Simulation summary

Within DFT-PBE, beryllium aluminum boride (Be5Al3B4) (P-43m, cubic) is found to have a bulk modulus K of 142 GPa. molysite (iron trichloride) was studied in r2SCAN+U+rVV10, where its density equals 2.92 g/cc and its ΔE vs. competing phases equals -102 meV per atom. When FeCl3 (R-3) is measured, the density is 2.898 g/cm³ (298 K). Cs3SbO4 (I-42m, tetragonal) was studied in r2SCAN+rVV10, where its density equals 4.75 g/cc, its ΔE vs. competing phases equals 54 meV per atom and its cohesive energy per atom equals 3.78 eV atom⁻¹. Within DFT-PBE, half-Heusler ThPtSn is found to have a density of 11.43 g/cc, a ΔE vs. competing phases of -99 meV per atom and a cohesive energy per atom of 6.06 eV atom⁻¹. Within r2SCAN+U, magnesium nickel tantalum oxide (Mg2NiTaO6) (R3, rhombohedral) (remark: the magnetic order is undecided) is found to have a highest magnetic moment on any atom of 1.71 μ_B, a J_s of 0.11 T and an E(lowest non-FM order) − E(FM) of 0.0 meV per magnetic atom. Within r2SCAN+U, KNaMn2O4 (Pm) is found to have a heat of formation of -2.0 eV atom⁻¹. PtZrSe2S2 (P-3m1, trigonal) was studied in TASK, where its theoretical offset of the lowest direct gap above the band gap from the TASK meta-GGA equals 0.49 eV. Within hybrid DFT (HSE06), calcium aluminum arsenide (Ca3Al2As4) (C2/c, monoclinic) is found to have a theoretical minimum direct band gap of 1.73 eV. Within PBE disordered spins, mean field, HfTiMn4Rh6 intermetallic (C2/m, monoclinic) (transition: Curie) is found to have a mean-field estimate of the Curie point from a disordered-spin calculation of 351 K. rubidium sodium platinum arsenide (RbNaPtAs2) (Pbcm, orthorhombic) was studied in DFT (r2SCAN), where its heat of formation equals -0.6 eV atom⁻¹. NaSbO3 (Fd-3m) was studied in hybrid DFT (HSE06), where its theoretical E_g equals 3.5 eV. As measured, NaSbO3 (ilmenite, R-3) has a band gap of 3.6 eV. K3ReO4 (I-42m) was studied in hybrid DFT (HSE06), where its theoretical E_g equals 3.5 eV. cinnabar mercury(II) telluride (P3121, trigonal) was studied in PBEsol, at 300 K with vibrations, where its mean atomic volume at T = 300 K from the PBEsol functional with lattice vibrations equals 30.49 Å3/atom. Experiment gives HgTe (F-43m) a volume of 33.85 Å³/atom (diffraction). Within DFT-PBE, potassium chromium selenide (KCrSe2) (R-3m, rhombohedral) is found to have a highest magnetic moment on any atom of 2.92 μ_B, a J_s of 0.37 T and an E(lowest non-FM order) − E(FM) of 0.0 meV per magnetic atom. Experimentally, it has a saturation moment per atom of 0.6825 μB (in a saturating field, 2 K, vibrating-sample magnetometry). wurtz-stannite Li2CdSiS4 was studied in DD-r2SCANH with spin-orbit coupling, where its theoretical E_g equals 4.7 eV. When it is measured, the band gap is 3.76 eV. Within DFT-PBE, B2 TmMg is found to have a heat of formation of -0.1 eV atom⁻¹. K3Ag3Bi2 intermetallic (R-3m, rhombohedral) was studied in r2SCAN+rVV10, where its mean atomic volume equals 31 Å3/atom. Nb3Mn3Ge2As (P-62m) was studied in DFT-PBE, where its density equals 8.25 g/cc, its ΔE vs. competing phases equals 1 meV per atom, its cohesive energy per atom equals 5.19 eV atom⁻¹ and its N(E_F) equals 0.54 per eV per atom. lithium chromium fluoride (LiCrF6) (R-3, rhombohedral) was studied in r2SCAN+U, where its density equals 3.10 g/cc and its ΔE vs. competing phases equals -22 meV per atom. Within DFT (r2SCAN), aluminum chromium telluride (Al2CrTe4) (I4/m, tetragonal) is found to have a density of 4.57 g/cc, a ΔE vs. competing phases of 63 meV per atom and a cohesive energy per atom of 3.28 eV atom⁻¹. Within DFT (r2SCAN), NiTe2 (nickel ditelluride) (Pa-3, cubic) is found to have a density of 7.70 g/cc, a ΔE vs. competing phases of 63 meV per atom, a cohesive energy per atom of 3.23 eV atom⁻¹ and a N(E_F) of 0.16 per eV per atom. When NiTe2 (hexagonal, P-3m1) is measured, the density is 7.575 g/cm³ (300 K). Within r2SCAN+rVV10, beta-diantimony trioxide is found to have a G of 30 GPa and a modulus of elasticity of 69 GPa. potassium yttrium copper selenide (K2Y4Cu4Se9) (C2/m, monoclinic) was studied in hybrid DFT (HSE06), where its theoretical E_g equals 1.6 eV. Within r2SCAN+rVV10, lithium thallium copper telluride (LiTl2CuTe2) (Pmn21, orthorhombic) is found to have a net magnetic moment μ of 0.0 Bohr magnetons per atom.